First-principles data

When monoclinic MoNbAs3 (C2/m) (-2.4% equibiaxial strain in (100), other strain components zero) is calculated with PET-OMAD-S (machine-learned potential), the strain energy Es is 17.10 meV per atom and the average in-plane stress (tensile positive) is -6.899 GPa.
We ran DFT-PBEsol on AlB2-type MoB2 and found that its K0 is 320 GPa. As measured, it has a bulk modulus of 317 GPa (powder, synchrotron XRD in a diamond anvil cell to 32.1 GPa).
We ran DFT (r2SCAN) on Ti2Nb2WRu3 (P4mm) (P4mm order with 17% unlike pairs) and found that its cell volume per atom is 15.4 Å^3/atom.
When LiCoN (Pmn21) (+4.5% biaxial strain in the (010) plane, other dimensions held) is calculated with PBEsol+DMFT, the maximum dynamically screened moment of a d shell in the paramagnetic state is 0.377 μ_B, the largest instantaneous d-shell magnetic moment is 1.632 μ_B and the quasiparticle mass enhancement 1/Z is 1.565.